[PET-OMAD-S+D3(BJ) (machine-learned potential)] rutile MgF2 (remark: without LO-TO splitting): highest Γ-point phonon frequency = 514 cm-1; vs expt.: highest zone-centre phonon = 511.2 cm⁻¹ (rutile, single crystal, 300 K, Raman spectroscopy)
[PET-OMat-S (machine-learned potential)] hexagonal-diamond Ge (space group P63/mmc, No. 194) (remark: without LO-TO splitting): highest Γ-point phonon frequency = 277 cm-1; vs expt.: highest zone-centre phonon = 299 cm⁻¹ (4-layer polytype, powder, Raman)
[MACE-MPA-0 (machine-learned potential)] ZrCaSi2 (space group Amm2, No. 38) (remark: without LO-TO splitting): highest Γ-point phonon frequency = 338 cm-1
[PBE] SnPbO3 (space group Amm2, No. 38), +2.25% biaxial strain in the (010) plane, other dimensions held (remark: without LO-TO splitting): highest Γ-point phonon frequency = 556 cm-1
[Stillinger-Weber (force field)] CdHgZnS3 (space group P3m1), +2% biaxial strain in the (0001) plane (remark: without LO-TO splitting): highest Γ-point phonon frequency = 434 cm-1
[EAM (force field)] Al2AgCo2Ni (space group P-4m2, No. 115) (remark: doubtful: it relaxed to a cell whose proportions differ from the given one's by over 8%; without LO-TO splitting): highest Γ-point phonon frequency = 343 cm-1
[LDA] WCs4TeO6 (space group P3, No. 143) (remark: without LO-TO splitting): highest Γ-point phonon frequency = 930 cm-1
[MACE-MPA-0 (machine-learned potential)] AlAuCs2I6 (space group P4/mmm, No. 123) (remark: without LO-TO splitting): highest Γ-point phonon frequency = 268 cm-1
[GFN1-xTB (tight binding)] SnGe (space group C2/m), +1.5% biaxial strain in the (001) plane (remark: without LO-TO splitting): highest Γ-point phonon frequency = 215 cm-1
[PBE] WC-type VN (remark: without LO-TO splitting): highest Γ-point phonon frequency = 583 cm-1
[r2SCAN+D3(BJ)-ATM] PtS2 (space group P-3m1, No. 164), +1.6% biaxial strain in the (0001) plane (remark: doubtful: it relaxed to a cell whose proportions differ from the given one's by over 8%; without LO-TO splitting): highest Γ-point phonon frequency = 337 cm-1; vs expt.: PtS2 (P-3m1): highest zone-centre phonon = 343 cm⁻¹ (film, Raman)
[PBE] CdLi6O4 (space group P42/nmc, No. 137) (remark: without LO-TO splitting): highest Γ-point phonon frequency = 640 cm-1